Computed values

formula & symmetry & case & method & remark & result & experiment \\
\hline
rhombohedral VS2 & R-3m, no. 166 & -0.8% biaxial strain in the (0001) plane & r²SCAN+D3(BJ) & without LO-TO splitting & top optical phonon 441 cm⁻¹ & unstrained VS2 (P-3m1): highest zone-centre phonon = 390 cm⁻¹ (powder, 5 K, far-infrared absorption in a CsI pellet) \\
Mg6In2N & Fm-3m & - & DFT-r2SCAN & without LO-TO splitting & top optical phonon 441 cm⁻¹ & - \\
monoclinic Ga2Te2Se & Cm, no. 8 & - & revM06 & - & theoretical band gap 2.2 eV & Ga2Te2Se (defect zincblende, vacancies without long-range order, F-43m): band gap = 1.27 eV (optical transmission and reflectance) \\
2H beta-CuCNS & - & - & PBEsol+D3 & - & theoretical smallest direct gap 2.647 eV & CuCNS (rhombohedral beta-CuCNS, R3m): smallest direct gap = 3.84 eV (film, UV-vis absorption) \\
trigonal RbKPdC2 & P3m1, no. 156 & - & PET-OMAD-S (machine-learned potential) & - & energy of formation 0.1 eV per atom & - \\
trigonal BaAg2S2 & P-3m1, no. 164 & - & DFT-HSE06 & - & highest zone-centre vibration of the computed cell 251.5 cm⁻¹ & - \\
tetragonal MgCdTe2 & P-4m2, no. 115 & -1.5% biaxial strain in the (001) plane & DFT-HSE06 & - & theoretical smallest direct gap 2.313 eV & - \\
trigonal Cd3HgMn2Te6 & P3m1, no. 156 & - & SCAN+rVV10 & not the ground state & net moment 0.8 μB per atom & - \\
hexagonal Zn3Ag & P-6m2, no. 187 & - & DFT-HSE06 & - & energy of formation 0.0 eV per atom & Zn3Ag (P63/mmc): formation enthalpy = -21.8 kJ/mol (298 K) \\
orthorhombic Mo3Ag & Cmmm, no. 65 & - & PET-OMAD-S (machine-learned potential) & without LO-TO splitting & top optical phonon 248 cm⁻¹ & - \\
orthorhombic Ru2AgCu3 & Amm2, no. 38 & - & PET-OMat-S (machine-learned potential) & - & lowest optical phonon at the zone centre (negative if imaginary) 53.15 cm⁻¹ & - \\
tetragonal SrFe2S4 & I4/m, no. 87 & on the lattice of BaFe2S4 & DFT-HSE06 & - & theoretical band gap 2.5 eV & - \\
tetragonal LaAu2B2C & I4/mmm, no. 139 & - & DFT-PBEsol & without LO-TO splitting & top optical phonon 1395 cm⁻¹ & - \\
ScIrAg6 & Fm-3m & on the lattice of ScIrRh6 & DFT-HSE06 & - & theoretical band gap 0.0 eV & - \\
tetragonal K2TeCl4 & I4/mmm, no. 139 & - & PET-MAD-S 1.6 (machine-learned potential) & - & elastic constant C44 4.30 GPa; Poisson's ratio (Hill average) 0.288; longitudinal speed of sound in a polycrystal 2.941 km/s; transverse speed of sound in a polycrystal 1.604 km/s; elastic Debye temperature 169.1 K & - \\
trigonal WTiS3Te & P3m1, no. 156 & - & rVV10 & without LO-TO splitting & top optical phonon 366 cm⁻¹ & - \\
hexagonal Sr3As2P & P-62m, no. 189 & - & DFT-HSE06 & - & energy of formation -1.2 eV per atom & - \\
tetragonal Sr2ScO3H & I4mm, no. 107 & - & DFT-PBEsol & - & bulk modulus 98 GPa & - \\
rhombohedral Hg2Zn4S5Se & R3m, no. 160 & +2% biaxial strain in the (0001) plane & DFT-r2SCAN & - & energy relative to the unstrained cell 6.257 meV/atom; mean in-plane stress, positive in tension 2.218 GPa & - \\
rhombohedral SbAlF6 & R-3, no. 148 & - & HISS & - & volume 15 Å³ per atom & - \\
Zn4Se3SF4 & P1 & - & PET-MAD-S 1.6+D3(BJ) (machine-learned potential) & - & volume 20 Å³ per atom & - \\
tetragonal MgAl & P4/mmm, no. 123 & - & BEEF-vdW & - & density of states within about 0.2 eV of the Fermi level 0.400 states/eV per atom; mean Fermi velocity 11.74 10⁵ m/s & - \\
rhombohedral CdZn3Te4 & R3m, no. 160 & +4.5% uniaxial strain along [11-20] & DFT-r2SCAN & without LO-TO splitting & top optical phonon 191 cm⁻¹ & - \\
rhombohedral Sn2Ge3SiN8 & R3m, no. 160 & -0.75% uniaxial strain along [0001] & PET-OMat-S (machine-learned potential) & - & energy relative to the unstrained cell 0.770 meV/atom; uniaxial stress, positive in tension -2.951 GPa & - \\